Computed values

formula  symmetry  case  functional  remark  calculated energy band gap [eV]  experiment
RbBeAs  P-6m2  -  HSE06 hybrid DFT  -  1.49  -
AgZn2AlS2O2  Fmm2  -  HSE06 hybrid DFT  -  1.26  -
CsLuSTe  R3m  -  r2SCAN meta-GGA  -  1.45  -
TiSiC2  P-4m2  pressure: 4.5 GPa  HSE06 hybrid DFT  -  1.54  -
Pt6CdAg3  Pm  -  WC  -  0.00  -
MnPd5  P-62m  shear strain of +6.75% between the [1-100] and [11-20] directions  HISS  not the ground state  0.00  -
Rb2Li2MgZnSe4  C222  -  evGW0@PBEsol  -  3.80  -
Zr8AlIn  P4/m  -  HSE06 hybrid DFT  -  0.00  -
AlIn2N3  Imm2  -  evGW@r²SCAN  -  1.62  -
VS (vanadium(II) sulfide)  P-6m2  -  PBEsol+DMFT  -  0.00  -
Mg5SSe4  Immm  pressure: 2 GPa  r²SCAN-L  -  2.36  -
pyrite ferrous disulfide  Pa-3  -  DSH  -  2.55  -
HfNbSiN  R3m  -  r2SCAN meta-GGA  -  0.00  -
Ni2CuGa  I-4m2  -  LDA (VWN)  -  0.00  -
BaCoIn3  Pm-3m  lattice fixed to that of BaRuIn3  PBEsol+SOC  -  0.00  -
PbHg2ZnTe4  P3m1  -  GW (G0W0 from HSE06)  doubtful: the step to a band edge, which was taken from another method's bands, may not hold here  0.76  -
SO3 (sulfur(VI) oxide)  P2_1/c  (010) plane strained biaxially by +3%, remaining dimensions unchanged  HSE06+D3(BJ)  -  7.79  -
Zn2SnSiO6  R3  -  N12-SX  -  4.24  -
BClBrI  P2_1/m  -  HSE06+D3  -  4.54  -
Nb2Ni  I4/mcm  -  MS-PBEl  -  0.00  -
YMnPb  P6_3/mmc  -  HISS  -  0.00  -
LuNbN2  P6_3/mmc  -  DFT (PBEsol)  -  0.00  -
In4AlN5  Imm2  +2.4% uniaxial strain along [010], other dimensions held  HSE06 hybrid DFT  -  0.95  -
LiNiAl2  Fm-3m  lattice fixed to that of LiPtAl2  MS0  -  0.00  -
TaAs2 (tantalum diarsenide)  P4/nmm  -  DFT-LDA  -  0.00  -
CaNi4O8  R-3m  biaxially strained by +1% in the (0001) plane  HSE06 hybrid DFT  -  1.51  -
Sc2InN3  I4/mmm  +2.25% biaxial strain in the (001) plane, other dimensions held  GW (G0W0 from HSE06)  -  1.71  -
Li2BiSbS4  P2/m  -  HISS+SOC  -  1.49  -
BaIBr (barium bromide iodide)  F-43m  -  r²SCAN+D3(BJ)  -  4.59  BaIBr (Pnma): band gap 5.58 eV (measured exciton peak)
CsCl-type RuSi  Pm-3m  -  rev-vdW-DF2  -  0.00  RuSi (P213): band gap 0.31 eV (activated resistivity)
ZrAg5  P4/mmm  -  HISS  -  0.00  -
LuCuSi  P63mc  -  WC  -  0.00  -